- orthorhombic GaN₆Sc₄Y (Pmmm): LDA mean atomic volume 11.2 A^3/atom
- trigonal Br₆CdCsSc (P312): HSE06 mean atomic volume 39.7 A^3/atom
- CdIn4P4S (R3m): PET-OMAD-S (machine-learned potential) mean atomic volume 25.3 A^3/atom
- monoclinic Al₇Nb (P2/m): PBEsol mean atomic volume 16.2 A^3/atom
- tetragonal Ca₃GaZn₂ (P4/mmm): PET-OMat-S (machine-learned potential) mean atomic volume 25.0 A^3/atom
- BaSrSnGe (Amm2): PBEsol mean atomic volume 33.0 A^3/atom
- HgZn4Se2Te3 (R3m), +2.4% uniaxial strain along [11-20]: PET-OMat-S+D3(BJ) (machine-learned potential) mean atomic volume 27.5 A^3/atom
- BeGeN2 (I-42d), +1.6% biaxial strain in the (100) plane: LDA mean atomic volume 9.3 A^3/atom
- hexagonal MoN₄Ti₂V (P-6m2): PET-OMAD-S (machine-learned potential) mean atomic volume 9.3 A^3/atom
- orthorhombic HRbS (Cmcm), at 4.5 GPa: PET-OMat-S+D3(BJ) (machine-learned potential) mean atomic volume 19.5 A^3/atom
- LiFeZr2O6 (R3): MACE-MPA-0 (machine-learned potential) mean atomic volume 12.0 A^3/atom
- CoPtAl5 (Cm): MACE-MPA-0 (machine-learned potential) mean atomic volume 14.5 A^3/atom
- zinc-blende BP: r2SCAN+D3(BJ)-ATM mean atomic volume 11.6 A^3/atom; vs measured: volume = 11.68 Å³/atom (diffraction)
- triclinic ordered Pt₅Sn₀.₅Ge₀.₅ (P-1): MACE-MPA-0 (machine-learned potential) mean atomic volume 16.0 A^3/atom
- rhombohedral ClNaPbSe (R3m): PET-OMat-S (machine-learned potential) mean atomic volume 28.4 A^3/atom
- orthorhombic Se₅Zr (Cmcm), -0.8% uniaxial strain along [001]: LDA mean atomic volume 24.8 A^3/atom